r²SCAN predicts that CoNiIr (space group C2/m) has a site moments (Co) of 2.07 μB, a site moments (Ni) of 0.82 μB and a site moments (Ir) of 0.81 μB.
r2SCAN+rVV10 gives Rb4YNp3S8 (space group R-3m) a site moments (Np) of 3.65 μB.
r²SCAN gives AgGaCr4Se8 (space group F-43m) a site moments (Ag) of -0.04 μB, a site moments (Ga) of 0.03 μB and a site moments (Cr) of 2.92 μB.
r2SCAN+rVV10 predicts that Rb3Ca2NpS6 (space group C2/m) has a site moments (Np) of 2.39 μB.
r2SCAN+U predicts that Na2CeNpCl8 (space group P-1) has a site moments (Ce) of 0.99 μB and a site moments (Np) of 3.68 μB.
r²SCAN gives Ta2Nb3O12 (space group Pbcn) a site moments (Ta) of 0.08 μB.
r2SCAN+U gives NaTiP2O7 (space group P2_1/c) a site moments (Ti) of 0.70 μB.
r²SCAN predicts that Na3CrNp2N6 (space group C2/m) has a site moments (Cr) of 2.42 μB and a site moments (Np) of 1.28 μB.
r²SCAN predicts that Ni6PdCu5 (space group Immm) has a site moments (Pd) of 0.22 μB.
Experiment gives CeCuSi (P63/mmc) an ordered moment of 1.25 μB (polycrystal, for Ce, 2.5 K, neutron powder diffraction). r²SCAN gives CeCuSi (space group P63/mmc) a site moments (Ce) of 0.93 μB.
r2SCAN+rVV10 gives MnPt3Te8 (space group R-3m) a site moments (Mn) of 3.67 μB.
r²SCAN predicts that Cu2GaF6 (space group Pnnm) has a site moments (Cu) of 0.43 μB.
r2SCAN+U predicts that MnPaSi2O8 (space group I-4m2) has a site moments (Mn) of 3.73 μB.
r2SCAN+rVV10 gives KPuTeS (space group R3m) a site moments (Pu) of 4.79 μB, a site moments (Te) of -0.08 μB and a site moments (S) of -0.06 μB.
r²SCAN gives ZrNiRu2B (space group P4/mmm) a site moments (Zr) of -0.08 μB, a site moments (Ni) of 0.38 μB and a site moments (Ru) of 0.31 μB.
r²SCAN predicts that Ba2EuO4 (space group I4/mmm) has a site moments (Eu) of 5.67 μB.
r²SCAN predicts that CuMnCrS4 (space group Imma) has a site moments (Cu) of -0.12 μB, a site moments (Mn) of 3.25 μB and a site moments (Cr) of 2.70 μB.
r2SCAN+rVV10 predicts that Fr2EuBr4 (space group I4/mmm) has a site moments (Eu) of 6.87 μB.
r2SCAN+rVV10 gives Cs2FeSe2 (space group Ibam) a site moments (Fe) of 3.37 μB and a site moments (Se) of 0.11 μB.
r²SCAN gives Ba2MgNbO6 (space group Fm-3m) a site moments (Nb) of -0.04 μB and a site moments (O) of 0.17 μB.
r²SCAN gives LaFe4B (space group P6/mmm) a site moments (B) of -0.22 μB.
r2SCAN+U predicts that La2ScTiO6 (space group P2_1/c) has a site moments (Ti) of 0.66 μB.
r²SCAN predicts that TaNb4V (space group P-3m1) has a site moments (Ta) of 0.18 μB and a site moments (V) of 1.64 μB.
r2SCAN+U predicts that Sr3Mn2ScO9 (space group P-3m1) has a site moments (Mn) of 2.48 μB.